SrRu2As2 (space group I4/mmm), (100) surface, 8.3 Å film
functional: PBEsol
work function: 4.06 eV

Pd2InSb (space group Pmn21), (100) surface, 5.9 Å film
functional: r2SCAN
work function: 4.56 eV

monoclinic W₂MoSi₆ (space group C2/m), (100)-oriented surface, 3.9 Å film
functional: PBEsol
work function: 4.76 eV

Hf₃VSe₈, freestanding sheet
functional: PBE
remark: doubtful
work function: 5.28 eV

rhombohedral Li₂RhPtGa₄ (space group R-3m), (10-10)-oriented surface, 5.0 Å film
functional: PBE
work function: 3.87 eV

orthorhombic titanium monoselenide (TiSe) (space group Pnma), (001)-oriented surface, 12.3 Å film
functional: PBEsol
work function: 4.03 eV

CoCuAl₂, (110) surface slab, about 10 Å thick
functional: r2SCAN
remark: doubtful
work function: 4.72 eV

trigonal CoPd (space group P-3m1), (10-10)-oriented surface, 4.5 Å film
functional: r2SCAN
work function: 4.96 eV

rhombohedral NbSSe (space group R3m), freestanding sheet, 1 layer
functional: PBE+D2
remark: doubtful
work function: 5.82 eV

tetragonal LaCoSi (space group P4/nmm), (100)-oriented surface, 10.0 Å film
functional: LDA
work function: 3.19 eV
expt.: LaCoSi (P4/nmm): work function 2.7 eV

MgCuAl2 (space group Cmcm), (001) surface, 10.6 Å film
functional: r2SCAN
work function: 4.28 eV

orthorhombic La₃Sc (space group Imm2), (100)-oriented surface, 5.4 Å film
functional: optB88-vdW
work function: 2.99 eV

rhombohedral TiAl₄ (space group R-3m), (11-20)-oriented surface, 7.3 Å film
functional: r2SCAN
work function: 3.78 eV

eta2-AlCu (space group C2/m), (100) surface, 10.8 Å film
functional: PBE
work function: 3.95 eV

tetragonal tin monophosphide, (110)-oriented surface, 13.5 Å film
functional: PBEsol+D3
work function: 4.27 eV

ordered In₀.₅Ga₀.₅Se₀.₅Te₀.₅, cadmium atom occupying an indium lattice site in a sheet, 25% Cd
functional: LDA
remark: doubtful
work function: 5.33 eV